Computed values

Crystal & Space group & expt. & Method & Atomic volume [A^3/atom] \\
\hline
rhombohedral iron aluminum germanide (Fe$_6$AlGe) & No. 166 & - & DFT-r2SCAN & 12.0 \\
orthorhombic ordered Ba$_{0.5}$Ca$_{0.5}$F$_2$ & No. 36 & - & DFT-r2SCAN & 17.6 \\
orthorhombic KGe$_3$As$_3$ & No. 62 & - & r2SCANh & 26.9 \\
Cd3Ga2Se6 & R3 & - & DFT-r2SCAN & 27.8 \\
rhombohedral Ca$_2$PH & No. 166 & - & DFT-r2SCAN & 22.1 \\
Mg2Ge2As3P & C2 & - & DFT-r2SCAN & 24.0 \\
tetragonal zirconium tungsten nitride (ZrWN$_2$) & No. 123 & - & DFT-r2SCAN & 11.0 \\
orthorhombic manganese cobalt germanide (Mn$_2$CoGe) & No. 44 & - & DFT-r2SCAN & 13.1 \\
MnUO4 & Imma & volume = 13.06 Å³/atom (diffraction) & r2SCAN+U & 13.0 \\
Ruddlesden-Popper Ba$_2$SnO$_4$ & - & volume = 16.17 Å³/atom (diffraction) & DFT-r2SCAN & 16.6 \\
trigonal calcium thorium iodide (CaThI$_6$) & No. 163 & - & r2SCAN+rVV10 & 43.3 \\
Ca2CoIrO6 & P21/c & - & DFT-HSE06 & 11.5 \\
orthorhombic lithium copper oxide (LiCu$_2$O$_2$) & No. 62 & - & DFT-r2SCAN & 10.0 \\
Pt3In2 & P63/mmc & - & DFT-r2SCAN & 18.9 \\
orthorhombic Mn-Fe compound Mn$_5$Fe$_3$ & No. 65 & - & DFT-r2SCAN & 12.7 \\
γ-Co$_2$Zn$_{11}$ & - & volume = 13.86 Å³/atom (296 K, diffraction) & DFT-r2SCAN & 13.3 \\
Ti2SnC MAX phase & P63/mmc & - & DFT-r2SCAN & 14.9 \\
rhombohedral chromium titanium sulfide (CrTi$_3$S$_6$) & No. 148 & - & DFT-r2SCAN & 17.7 \\
Ba8P5H & I-4 & - & r2SCAN+rVV10 & 32.5 \\
tetragonal Ta-Co-Al compound TaCo$_4$Al$_3$ & No. 139 & - & DFT-r2SCAN & 12.2 \\
monoclinic magnesium zinc telluride (MgZn$_2$Te$_3$) & No. 9 & - & r2SCAN+rVV10 & 29.8 \\
monoclinic copper molybdenum oxide (Cu$_3$Mo$_2$O$_9$) & No. 11 & Cu3Mo2O9 (Pna21): volume = 13.74 Å³/atom (diffraction) & DFT-r2SCAN & 14.1 \\
rhombohedral ordered Mg$_{0.5}$Zn$_{0.5}$TiO$_3$ & No. 146 & - & DFT-r2SCAN & 10.3 \\
orthorhombic CoTeO$_3$ & No. 62 & - & DFT-HSE06 & 12.1 \\